compound	symmetry	case	functional	remark	highest Γ-point phonon frequency [cm^-1]	experiment
intermetallic Nb2Ni	P6_3/mmc	-	r2SCAN meta-GGA	without LO-TO splitting	210	-
Cd2YSbO6	R3	lattice parameters set to Cd2YBiO6 values	r2SCAN meta-GGA	without LO-TO splitting	658	-
ordered Hf0.75Ti0.25Se1.25Te0.75	P3m1	-	r2SCAN+rVV10	without LO-TO splitting	282	-
intermetallic Ti2Sn	P6_3/mmc	-	PET-OMat-S (machine-learned potential)	without LO-TO splitting	273	-
InAl4SbAs4	R3m	-	GGA-PBEsol	without LO-TO splitting	372	-
tantalum titanium nitride (Ta2TiN3)	Cm	-	GGA-PBEsol	without LO-TO splitting	637	-
Cd2Hg2ZnS5	R3m	+0.75% biaxial strain in the (0001) plane	HSE06 hybrid DFT	without LO-TO splitting	319	-
Nb2WCN2	Amm2	+4.5% shear deformation between [010] and [001]	r2SCAN meta-GGA	without LO-TO splitting	638	-
zincblende GaSb	F-43m	+1.2% shear deformation between [001] and [110]	PET-MAD-S 1.6 (machine-learned potential)	without LO-TO splitting	223	GaSb (F-43m): highest zone-centre phonon = 226 cm⁻¹ (by Raman scattering, on a bulk sample)
Fr2K2OI2	I4/mmm	-	GGA-PBEsol	without LO-TO splitting	254	-
ordered Ta0.5Nb0.5Bi	Pmm2	-	PET-MAD-S 1.6 (machine-learned potential)	without LO-TO splitting	229	-
vanadium lead oxide (VPbO2)	R-3m	uniaxial strain ε = +1% along [1-100]	CHGNet 0.3.0 (machine-learned potential)	without LO-TO splitting	483	-
intermetallic Pd2CuIn	I4/mmm	-	HSE06 hybrid DFT	without LO-TO splitting	196	-
Ga3Al2N4As	R3m	-	r2SCAN meta-GGA	without LO-TO splitting	814	-
magnesium platinum oxide (MgPt3O8)	R-3m	-	BEEF-vdW	without LO-TO splitting	577	-
In4As2NP	Cm	-	BEEF-vdW	without LO-TO splitting	416	-